(110) Fe2InNb surface (Fm-3m), film 4.3 angstroms in thickness
functional: r²SCAN
calculated band gap: 0.00 eV

(110) AgHfMgZr surface (P4mm), film 11.1 angstroms in thickness
functional: GGA-PBEsol
density of states within about 0.2 eV of the Fermi level: 0.983 states/eV per atom

HfMg2Zn3, film with its surfaces parallel to the (101) planes, around 12 Å thick, {310} surface in the parent cubic setting, substitutional Ca on the outermost Mg sites
functional: GGA-PBEsol
density of states within about 0.2 eV of the Fermi level: 0.553 states/eV per atom

(100) InV2 surface (I4/mmm), film 4.7 angstroms in thickness
functional: r²SCAN
work function: 3.63 eV

Nb3VTe8, sheet
functional: LDA
remark: not the ground state
work function: 4.89 eV

Cu5Ru (C2/m)
functional: HSE
density of states within about 0.4 eV of the Fermi level: 0.306 states/eV per atom

AgSbS2 (silver antimony sulfide) (Pnma), (100) face, film 15.4 angstroms in thickness
functional: r²SCAN
surface energy: 0.37 J/m2

(110) AlAsInSb surface (Pmn2_1), film 15.0 angstroms in thickness
functional: r²SCAN
calculated smallest direct gap: 1.251 eV

BaS2Zn (P4_2/m)
functional: r²SCAN
formation energy: -1.60 eV/atom

AlGa5Hf2 (Cmmm)
functional: HSEsol
remark: doubtful: it includes the strain energy of another functional's geometry
energy of mixing from HfGa3 and HfAl3 in the I4/mmm structure: 17.24 meV/atom

BaSrZn6In (P3m1)
functional: GGA-PBEsol
remark: doubtful: the cell and its end members may not have kept one structure
energy of mixing from Sr2Zn6In and Ba2Zn6In in the P-3m1 structure: 4.579 meV/atom

ZnAs2 (zinc diarsenide) (P4_32_12), (001) face, film 14.5 angstroms in thickness
functional: HSE
calculated band gap: 1.84 eV
experiment: bulk ZnAs2 (P21/c): band gap 1.05 eV (a direct gap, at an unstated temperature, from exciton absorption spectra)

Sr4AsPClBr (P2/m)
functional: HSE
formation energy: -1.78 eV/atom

Y2ScIn3Se6 (C2/m), (010) surface, 6.0 Å film
functional: HSE
calculated band gap: 0.92 eV

(10-10) In2PSb surface (P-3m1), film 3.4 angstroms in thickness
functional: HSE
calculated band gap: 0.00 eV

(100) Cl6K2LiSc surface (I4/m), film 3.4 angstroms in thickness
functional: HSE
calculated band gap: 3.74 eV

NbW3 (Fm-3m), Nb_W⁰ center (next to 4 Nb and 4 W), 32-atom simulation cell, W-rich chemical potentials
functional: LAK
remark: doubtful: it includes the strain energy of another functional's geometry
formation energy: 0.23 eV

(10-10) Ag6CaLa2 surface (P6/mmm), film 14.3 angstroms in thickness
functional: GGA-PBEsol
work function: 3.51 eV

(100) C4NbTa2Ti surface (I-4m2), film 11.0 angstroms in thickness
functional: HSE12s
work function: 3.55 eV

CsC (P31m), neutral Cs vacancy (site 1 of 2), 36-atom cell
functional: LDA
remark: doubtful: the moment doesn't fit the electron count, so bands are partly filled on this k-mesh
net spin moment of the cell: 0.502 μB
largest spin moment on one atom: 0.057 μB

(010) Ga3Mg2Ni surface (Cmcm), film 12.7 angstroms in thickness
functional: GGA-PBEsol
surface energy: 1.21 J/m2

Sc4IrAu2In (C2/m)
functional: r²SCAN
lattice constant a: 8.297 Å
lattice constant b: 4.790 Å
lattice constant c: 8.282 Å
density: 9.427 g/cm³
mean distance to the nearest neighbour: 2.798 Å
mean distance from Au to its 14 nearest neighbours: 3.145 Å

Nb15ReRh16 (I4/mmm)
functional: optB88-vdW
density of states within about 0.4 eV of the Fermi level: 0.809 states/eV per atom

BMg2Pt6 (Fm-3m), Cd_Mg center, 1 of 8 replaced
functional: PET-OMat-S (machine-learned potential)
substitution energy: 1.51 eV

HfS2 (hafnium disulphide) (R-3m), 2D form, 1L
functional: HSEsol
calculated band gap: 2.01 eV
experiment: bulk HfS2 (phase not stated): band gap 1.96 eV (single crystal, 298 K, indirect, E perpendicular to c, optical transmission)

Al3B4GaN8 (Cm), P_N center (site 3 of 8), 1 of 16 replaced
functional: r²SCAN
calculated widest gap near the Fermi level: 2.058 eV
calculated gap between filled and empty levels: 2.058 eV

(100) Fe10Si surface (C2/m), film 5.0 angstroms in thickness
functional: GGA-PBEsol
work function: 4.21 eV

1T-titanium(IV) sulfide, Cr_Ti center, 1 of 9 replaced
functional: r²SCAN
remark: doubtful: it includes the strain energy of another functional's geometry
substitution energy: 2.35 eV

As5Be8PRb2 (P2/m)
functional: r²SCAN
calculated band gap: 0.45 eV

Cd5SSe4 (I-4), neutral Cu interstitial, 30-atom cell
functional: HSE
calculated widest gap near the Fermi level: 1.321 eV
calculated gap between filled and empty levels: 0.000 eV

L12 Ir3V, Mg_V center, 12.5% Mg-doped
functional: r²SCAN
lattice constant a: 3.816 Å
mean distance from the doped site to its 12 nearest neighbours: 2.747 Å
change in volume per atom: 0.498 %

(010) AsGa2In2P3 surface (Cm), film 6.0 angstroms in thickness
functional: HISS
ionization potential: 6.13 eV